Simulation summary

crystal, space group, system, functional, remark, highest zone-center phonon [cm-1], measured
Al4Ru5Ta, P4/mmm, -, DFT-HSE06, without LO-TO splitting, 373, -
GaNiCr4S8, F-43m, -, PET-OMat-S (machine-learned potential), without LO-TO splitting, 364, -
Hg6S2Te3Se, P1, -, DFT-PBEsol, without LO-TO splitting, 249, -
AgAl7, Cmmm, -, PET-OMAD-S (machine-learned potential), without LO-TO splitting, 312, -
ZnHgCd2Te4, P3m1, applied [0001]–[11-20] shear of +4.5%, Stillinger-Weber (force field), without LO-TO splitting, 262, -
LuSbS, I4/mmm, -, MACE-MPA-0 (machine-learned potential), without LO-TO splitting, 255, -
Cr2YGeSi, I4mm, -, PET-OMat-S (machine-learned potential), not the ground state; without LO-TO splitting, 391, -
Pd5Mg, Cmmm, +1.2% (001) biaxial strain, PET-MAD-S 1.6 (machine-learned potential), without LO-TO splitting, 262, -
ordered Al0.5In0.5Sc, P4/mmm, -, DFT-r2SCAN, "doubtful: differences from other cells or methods may come from unequal k-meshes, smearings or other settings; without LO-TO splitting", 279, -
NiAlP, P-6m2, -, DFT-PBEsol, without LO-TO splitting, 428, -
InZnZr4N2, P-6m2, -, DFT-PBEsol, without LO-TO splitting, 532, -
ordered Hf0.5Zr0.5V5, C2/m, -, DFT-r2SCAN, without LO-TO splitting, 267, -
ordered GeS0.4Se0.6, R-3m, -, SevenNet-0 (machine-learned potential), without LO-TO splitting, 175, -
ordered Sn0.2Si0.8C, Imm2, -, DFT-r2SCAN, without LO-TO splitting, 876, -
Ag2Sb, Fm-3m, -, AM05, without LO-TO splitting, 149, -
Zn2ZrY, P4/mmm, -, SevenNet-0 (machine-learned potential), without LO-TO splitting, 131, -
wurtzite AlSb, -, -, DFT-PBEsol, without LO-TO splitting, 319, AlSb (F-43m): highest zone-centre phonon 319 cm⁻¹ (infrared reststrahlen reflectivity)
CuRhHf2, P4/mmm, -, DFT-PBEsol, without LO-TO splitting, 161, -
Hf3N, P6_322, -, DFT-PBEsol, without LO-TO splitting, 538, -
SC16 GaAs, -, +2.25% (111) biaxial strain, CHGNet 0.3.0+D3(BJ) (machine-learned potential), without LO-TO splitting, 188, unstrained GaAs (F-43m): highest zone-centre phonon 269 cm⁻¹ (far-infrared ellipsometry)
BiK2LiF6, R-3, -, PET-MAD-S 1.6 (machine-learned potential), without LO-TO splitting, 471, -
Cd2CaCs2Se4, C2/m, -1% (010) biaxial strain, DFT-r2SCAN, without LO-TO splitting, 214, -
CuAu-ordered InCuS2, -, -, DFT (LDA), without LO-TO splitting, 316, InCuS2 (I-42d): highest zone-centre phonon 328 cm⁻¹ (infrared spectroscopy)
InHgBr, F-43m, -, SevenNet-l3i5 (machine-learned potential), without LO-TO splitting, 27, -
In4SnS3, I4/mmm, on the lattice of In4GeS3, DFT-HSE06, without LO-TO splitting, 226, -
Ag2SrBaS2Se, Cm, -, DFT-r2SCAN, without LO-TO splitting, 250, -
GeSi3, I-42d, "+3% uniaxial strain along [100], other dimensions held", MACE-MPA-0 (machine-learned potential), without LO-TO splitting, 381, "Si0.75Ge0.25 (diamond-type random alloy, Fd-3m): highest zone-centre phonon 502 cm⁻¹ (film, 300 K, Raman scattering)"
AlGa5P4As2, P3m1, +2% strain applied along the [11-20] axis, DFT-PBEsol, without LO-TO splitting, 452, -
SnHgCu2Se2Te2, Fmm2, -, PET-OMAD-S (machine-learned potential), without LO-TO splitting, 202, -
Zn4MgS4Se, R3m, -, DFT-PBEsol, without LO-TO splitting, 388, -
HfSiCSn, R3m, same cell size and shape as GeSiCSn, DFT-PBEsol, without LO-TO splitting, 668, -
InGa2Se2, Cm, on the lattice of InGa2Te2, DFT-PBEsol, without LO-TO splitting, 153, -